Calculated properties

Calculations on NbWV2S5Te3 (Pm) with HSE06+D3(BJ) (remark: doubtful: the run may have ended in a false, metastable or unconverged electronic or spin state) yield a highest spin magnetic moment among all atomic sites of 1.541 μ_B.
With PBEsol+SOC, we obtain for the (100) facet of Mo₂CoNi (I4/mmm) (3.7 Å film) a highest spin magnetic moment among all atomic sites of 0.000 μ_B.
Calculations on the (10-10) facet of CoSnF₆ (R-3) (7.6 Å film) with HSE06 hybrid DFT yield a highest spin magnetic moment among all atomic sites of 2.721 μ_B.
With rVV10, we obtain for a 2D slab of NpSeO₅ (P2₁/m) (2 layers) a highest spin magnetic moment among all atomic sites of 0.780 μ_B.
Calculations on Cd₄MnS₅ (I-4) with DFT-LDA yield a highest spin magnetic moment among all atomic sites of 4.608 μ_B.
With HSE06 hybrid DFT, we obtain for BaSr₂LaRuZnO₈ (Amm2) a highest spin magnetic moment among all atomic sites of 2.103 μ_B.
Calculations on a (11-20) slab of Ba₂AgSi (about 9 Å thick (on the ordered crystal's own axes), with Cu for the outermost Ag) with HSE06 hybrid DFT yield a highest spin magnetic moment among all atomic sites of 0.039 μ_B.
Calculations on Mg2NiBr6 (C2/m) with r2SCAN+rVV10 yield a highest spin magnetic moment among all atomic sites of 1.552 μ_B.
Calculations on K₂SrNiN₆O₁₂ (Fm-3) with r2SCAN meta-GGA yield a highest spin magnetic moment among all atomic sites of 1.477 μ_B.
As measured, GdAlO3 (Pnma) has an ordered moment of 6.1 μB (for Gd, below 0.83 of the Néel temperature, neutron diffraction). With PBEsol+SOC, we obtain for GdAlO3 (Imma) (remark: doubtful) a highest spin magnetic moment among all atomic sites of 6.745 μ_B and a largest magnitude of the atomic orbital moment μ_L of 0.016 μ_B.
When RbUO3 (Pm-3m) is measured, the ordered moment is 0.2 μB (for U, low-temperature neutron powder diffraction). With LDA+U+SOC, we obtain for perovskite RbUO₃ a highest spin magnetic moment among all atomic sites of 0.641 μ_B and a largest magnitude of the atomic orbital moment μ_L of 1.138 μ_B.
With r2SCAN meta-GGA, we obtain for the (010) surface of In2MnNiO6 (P21/c) (10.6 Å film) a highest spin magnetic moment among all atomic sites of 2.762 μ_B.
Calculations on the (10-10) facet of Rb₂LiCrBr₆ (P-3m1) (6.3 Å film) with DFT-LDA yield a highest spin magnetic moment among all atomic sites of 2.892 μ_B.
Calculations on CaMnGe₂O₇ (C2) with DFT-LDA yield a highest spin magnetic moment among all atomic sites of 2.628 μ_B.
With r2SCAN meta-GGA, we obtain for RbTbS₂ (R-3m) a highest spin magnetic moment among all atomic sites of 5.944 μ_B.
Calculations on CmCdO₂ (P4/mmm) with HSEsol yield a highest spin magnetic moment among all atomic sites of 6.506 μ_B.
With r2SCAN+rVV10, we obtain for Rb₂FeI₄ (P2₁) a highest spin magnetic moment among all atomic sites of 3.511 μ_B.
Calculations on the (110) surface of TiFe2Si (Fm-3m) (4.0 Å film) with r2SCAN+SOC (remark: doubtful) yield a highest spin magnetic moment among all atomic sites of 1.921 μ_B and a largest magnitude of the atomic orbital moment μ_L of 0.046 μ_B.
With HSE06 hybrid DFT, we obtain for a neutral H-site vacancy in a sheet of YHBrI (36-atom cell) (remark: doubtful: differences from other cells or methods may come from unequal k-meshes, smearings or other settings) a highest spin magnetic moment among all atomic sites of 0.079 μ_B.
Calculations on the (11-20) facet of ZnMoF₆ (R-3) (13.0 Å film) with HSE12s yield a highest spin magnetic moment among all atomic sites of 1.301 μ_B.
With HSE03, we obtain for EuCl2 (Pnma) a highest spin magnetic moment among all atomic sites of 6.936 μ_B.
With r2SCANh, we obtain for NaLi₃Mn₂Br₄Cl₄ (Pm) a highest spin magnetic moment among all atomic sites of 4.565 μ_B.
With HSE06 hybrid DFT, we obtain for Co₂Ge₃O₈ (C2/m) a highest spin magnetic moment among all atomic sites of 2.659 μ_B.
Calculations on the (010) facet of CoAl₂TeO₈ (Cmmm) (9.5 Å film) with HSE12s yield a highest spin magnetic moment among all atomic sites of 1.331 μ_B.
Calculations on RhFeNi2O6 (R3) with r2SCAN+rVV10 yield a highest spin magnetic moment among all atomic sites of 3.868 μ_B.
With HSE06 hybrid DFT, we obtain for the (110) facet of TiIrCoSi (F-43m) (6.3 Å film) (remark: not the ground state) a highest spin magnetic moment among all atomic sites of 1.729 μ_B.
With r2SCAN meta-GGA, we obtain for the (001) facet of Ta₂TiO₆ (P4₂/mnm) (4.4 Å film) a highest spin magnetic moment among all atomic sites of 0.000 μ_B.
Calculations on Cm3CdO4 (R-3m) with DFT (PBEsol) yield a highest spin magnetic moment among all atomic sites of 6.244 μ_B.
With r2SCAN meta-GGA, we obtain for an Ir atom occupying a Sr lattice site (10-fold site) in Sr₃V₂O₈ (strontium orthovanadate) (R-3m) (1 in 6) (remark: doubtful: differences from other cells or methods may come from unequal k-meshes, smearings or other settings) a highest spin magnetic moment among all atomic sites of 1.933 μ_B.
Calculations on the (110) facet of cubic caesium silver iron chloride (14.3 Å film) with HSEsol (remark: not the ground state) yield a highest spin magnetic moment among all atomic sites of 4.075 μ_B.
With MS0, we obtain for Na₃ErCl₆ (P2₁/c) a highest spin magnetic moment among all atomic sites of 2.912 μ_B.
Calculations on C substituting for O (site 1 of 2) in ZnTa2O6 (P42/mnm) (1 in 24) with r2SCAN meta-GGA (remark: doubtful: two programs disagree under PBEsol) yield a highest spin magnetic moment among all atomic sites of 1.020 μ_B.